Calculated properties

In the lab, NaHS (P21/m) shows a = 3.916, b = 4.454, c = 5.938 Å (4 K, neutron powder diffraction, on the paper's own axes). In the lab, NaHS (rhombohedral, R-3m) shows a density of 1.79 g/cm³.
Q: What does DFT-PBEsol give for sodium hydrosulfide (NaHS) [No. 11]?
A: The lattice constant a is 3.796 Å, the lattice constant b is 4.501 Å, the lattice constant c is 5.853 Å, the density is 1.887 g/cm³, the mean distance to the nearest neighbour is 1.771 Å and the β of the conventional cell is 99.40 °.

Measurements on RbCl (Fm-3m) at ambient pressure find a = 6.54 Å. Measurements on RbCl (cubic, Fm-3m) at ambient pressure find a density of 2.797 g/cm³ (single crystal, 300 K).
Q: What does DFT (r2SCAN) give for rock-salt rubidium chloride [No. 225] (at 1.5 GPa)?
A: The lattice constant a is 6.451 Å, the density is 2.991 g/cm³, the mean distance to the nearest neighbour is 3.226 Å, the shortest distance from Cl to its first shell of neighbours is 3.226 Å, the longest distance from Cl to its first shell of neighbours is 3.226 Å and the change in volume is -7.074 %.

Q: What does PBE+D3(BJ) give for Ga2S2Se [No. 164] (at 2 GPa)?
A: The lattice constant a is 3.651 Å, the lattice constant c is 9.366 Å, the density is 4.339 g/cm³, the mean distance to the nearest neighbour is 2.319 Å and the change in volume is -4.590 %.

Task: estimate the DFT-PBE result for BaZnOSe [No. 6] (+3% biaxial strain in the (001) plane).
Answer: lattice constant a 7.440 Å, lattice constant b 3.958 Å, lattice constant c 12.94 Å, density 5.190 g/cm³, mean distance to the nearest neighbour 2.269 Å and shortest distance from Zn to its first shell of neighbours 1.877 Å